First-principles data

r2SCAN meta-GGA predicts that Cu2Mg2AsP (space group #11) has a volumetric mass density of 5.05 g cm⁻³, a signed distance to the hull of all other phases (positive above) of 22 meV atom⁻¹ and a crystal binding energy relative to isolated atoms of 3.38 eV per atom. GGA-PBE gives Np2AsTe (space group #166) a ΔH_f of -0.69 eV per atom. r²SCAN0 predicts that LaP3O9 (space group C2221) has a ΔH_f of -2.81 eV per atom. r2SCAN meta-GGA gives barium copper zinc phosphide (BaCuZnP2) (space group #119) a magnetization M of 0.00 Bohr magnetons per atom. r2SCAN meta-GGA gives manganese copper germanide (MnCuGe) (space group #160) a volumetric mass density of 6.60 g cm⁻³, a crystal binding energy relative to isolated atoms of 3.66 eV per atom and an electronic density of states at the Fermi level N(E_F) of 0.24 per eV per atom. r2SCAN meta-GGA predicts that Li2CoGa4 intermetallic (space group #123) has a ΔH_f of -0.20 eV per atom. r2SCAN meta-GGA gives cesium cobalt selenide (CsCo2Se2) (space group #139) a largest local moment of 2.09 Bohr magnetons, a magnetisation μ_0M of 0.00 T and a magnetic energy difference ΔE = E_other − E_FM (lowest-energy other order) of -15 meV per magnetic atom. When it is measured, the ordered moment is 0.52 μB (single crystal, for Co, SQUID-VSM magnetisation). r2SCAN meta-GGA gives Mn4FeCo2 intermetallic (space group #129) a ΔH_f of -0.16 eV per atom.